Calculated properties

r²SCAN gives Ba3In2Al (space group #14) an Al 3p orbital occupancy per atom of 2.8 and a centroid of the occupied Al 3p PDOS (EF = 0) of -1.50 eV.
r²SCAN gives CrTeS (space group #216) an average net Bader charge per Cr atom of 1.17 e, an average net Bader charge per Te atom of -0.32 e and an average net Bader charge per S atom of -0.85 e.
r²SCAN gives TlLuNb6Cl18 (space group #146) a first-neighbor distance r(Nb–Cl) of 2.45 angstrom, a first-neighbor distance r(Lu–Cl) of 2.58 angstrom and a first-neighbor distance r(Tl–Cl) of 3.45 angstrom.
HSE predicts that Y4MgSe7 (space group #8) has a computed band gap Eg of 1.4 eV.
r2SCAN+rVV10 predicts that Y6SnP2Te3 (space group C2/m) has an average atomic basin volume of yttrium from Bader analysis of 16.4 Å3, an average atomic basin volume of tin from Bader analysis of 39.7 Å3, an average atomic basin volume of phosphorus from Bader analysis of 32.7 Å3 and an average atomic basin volume of tellurium from Bader analysis of 40.3 Å3.
r2SCAN+U gives La2NiTiO6 (space group #148) a net spin moment of 0.0 μB/atom.
r2SCAN shifted to the HSE06 gap gives Tl2PdF6 (space group #164) an optical absorption edge at 1 μm⁻¹ (direct transitions only) of 3.13 eV, a computed optical absorption onset relative to Eg of 0.06 eV, an optical absorption edge at 10 μm⁻¹ (direct transitions only) of 3.16 eV, an α at 589 nm (direct transitions only) of 0.00 per μm and a η_max of an ideal 0.5 μm thick solar cell (direct transitions only) of 3.1 %.
r²SCAN gives V3W2Si3 (space group #72) an ωp of 2.47 eV, an rms Fermi velocity ⟨v_F²⟩^(1/2) of 2.18 ×10⁵ m/s, a bulk resistivity × electron mean free path of 19.2 ×10⁻¹⁶ Ω m², a minimum plasma frequency of 2.27 eV, a largest principal value of ωp of 2.57 eV and a product of resistivity and electron mean free path along the most favourable axis of 17.5 ×10⁻¹⁶ Ω m².
r2SCAN+rVV10 predicts that C9H10O3 (space group #4) has a mean atomic volume of 9 Å³ per atom. In the lab, it shows a volume of 9.48 Å³/atom (122 K, diffraction).
HSE predicts that Li2TiF6 (space group P42/mnm) has a computed minimum vertical gap between the valence and conduction bands of 6.79 eV and a computed electronic band gap Eg with SOC included of 6.78 eV.
r²SCAN gives Ti2Ta3Nb2 (space group #12) a Vzz(Ti) of 1.08 ×10²¹ V/m², an asymmetry parameter η of the Ti EFG tensor of 0.39, a magnitude of the Ti quadrupole coupling constant of 6.45 MHz, a highest Ti NQR frequency of 1.36 MHz, a Vzz(Nb) of -1.71 ×10²¹ V/m² and an asymmetry parameter η of the Nb EFG tensor of 0.62.
r²SCAN gives GdMnSi (space group #129) a reflectance (λ = 450 nm) of 45 %, a reflectance (λ = 550 nm) of 47 %, a reflectance (λ = 633 nm) of 46 % and a reflectance (λ = 650 nm) of 46 %.
r2SCAN+rVV10 gives MnSe2Br (space group #12) a mean atomic volume of 23 Å³ per atom.
r²SCAN predicts that LiGaSiO4 (space group #33) has an average atomic basin volume of lithium from Bader analysis of 3.3 Å3, an average atomic basin volume of gallium from Bader analysis of 8.6 Å3, an average atomic basin volume of silicon from Bader analysis of 2.8 Å3 and an average atomic basin volume of oxygen from Bader analysis of 17.1 Å3.
r²SCAN gives Pd3Au (space group Imm2) a Pd-4d N(EF) per eV per Pd atom of 1.23 and an Au-5d N(EF) per eV per Au atom of 0.23.
r2SCAN+rVV10 gives BaBi2S4 (space group #9) a first-neighbor distance r(Bi–S) of 2.60 angstrom and a first-neighbor distance r(Ba–S) of 3.09 angstrom.